Simulation summary

Task: estimate the DFT-PBEsol result for trigonal ordered Cd₀.₅Zn₀.₅Se [P3m1].
Answer: volume per atom 25 Å^3/atom

Q: What does PET-MAD-S 1.6 (machine-learned potential) give for In3GaO6 [R3] (-2.4% biaxial strain in the (11-20) plane)?
A: The volume per atom is 12 Å^3/atom.

Task: estimate the DFT-PBE result for Au [Fm-3m].
Answer: volume per atom 18 Å^3/atom
In the lab, it shows a volume of 16.88 Å³/atom (293 K, diffraction).

Task: estimate the MACE-MPA-0 (machine-learned potential) result for YVO2Se2 [P-4m2] (remark: doubtful: it relaxed to a cell whose proportions differ from the given one's by over 8%).
Answer: volume per atom 23 Å^3/atom

Task: estimate the DFT-PBE result for monoclinic Ta₂O₅ [C2/m] (+2% biaxial strain in the (100) plane).
Answer: volume per atom 19 Å^3/atom
In the lab, unstrained Ta2O5 (Pmmm) shows a volume of 12.73 Å³/atom (diffraction).

Task: estimate the PET-MAD-S 1.6 (machine-learned potential) result for trigonal GaAl₅N₆ [P3m1].
Answer: volume per atom 11 Å^3/atom

Q: What does GFN1-xTB (tight binding) give for rhombohedral ordered Ge₀.₂₅Sn₀.₃₇₅Si₀.₃₇₅ [R3m] (at 1.5 GPa)?
A: The volume per atom is 26 Å^3/atom.

Q: What does DFT-PBE give for CuBiS2 [Pnma] (+3.6% biaxial strain in the (001) plane)?
A: The volume per atom is 23 Å^3/atom.
As measured, unstrained CuBiS2 (Pnma) has a volume of 21.81 Å³/atom (diffraction).

Task: estimate the MACE-MPA-0 (machine-learned potential) result for hexagonal AgCuGa₂O₄ [P6̄m2].
Answer: volume per atom 12 Å^3/atom

Task: estimate the DFT-r2SCAN result for orthorhombic VPt₂Si₃ [Pmc2₁] (+1% biaxial strain in the (001) plane).
Answer: volume per atom 14 Å^3/atom

Task: estimate the PET-MAD-S 1.6 (machine-learned potential) result for hexagonal TiTa [P6̄m2].
Answer: volume per atom 18 Å^3/atom

Q: What does DFT-PBEsol give for TiSi3O8 [Cmmm]?
A: The volume per atom is 8 Å^3/atom.

Task: estimate the PBE+U result for monoclinic Na₂MnO₂F [C2/m].
Answer: volume per atom 12 Å^3/atom

Task: estimate the DFT-PBE result for tetragonal ordered Zr₀.₅Ti₀.₅O₂ [P4̄m2] (at 6 GPa).
Answer: volume per atom 10 Å^3/atom

Task: estimate the rev-vdW-DF2 result for monoclinic ZrWO₅ [Pm] (-1% biaxial strain in the (001) plane).
Answer: volume per atom 13 Å^3/atom

Task: estimate the DFT-PBEsol result for scheelite-type LuVO₄.
Answer: volume per atom 11 Å^3/atom
When LuVO4 (I41/amd) is measured, the volume is 12.80 Å³/atom (298 K, diffraction).

Q: What does DFT-PBE give for SnFeGe [Ima2] (no spin)?
A: The volume per atom is 16 Å^3/atom.

Q: What does PET-OMAD-S (machine-learned potential) give for hexagonal Pt₆TiSi₂ [P6̄2m]?
A: The volume per atom is 15 Å^3/atom.

Q: What does DFT-r2SCAN give for rhombohedral Zr₅C₂N₃ [R3̄m]?
A: The volume per atom is 12 Å^3/atom.

Q: What does PBE+U give for trigonal Co₂Fe₂Ru₂O₉ [P3̄c1]?
A: The volume per atom is 11 Å^3/atom.

Q: What does PET-OMat-S+D3(BJ) (machine-learned potential) give for Bi2Te3 [R-3m]?
A: The volume per atom is 34 Å^3/atom.
Experimentally, it has a volume of 33.87 Å³/atom (diffraction).

Task: estimate the PET-OMat-S (machine-learned potential) result for hexagonal La₂Ru₃Pt₃B₄ [P6/mmm] (-2% biaxial strain in the (10-10) plane).
Answer: volume per atom 14 Å^3/atom

Q: What does GFN1-xTB (tight binding) give for cubic CoSi [Fm3̄m]?
A: The volume per atom is 13 Å^3/atom.

Q: What does DFT-r2SCAN give for tetragonal MoCu [P4/nmm]?
A: The volume per atom is 14 Å^3/atom.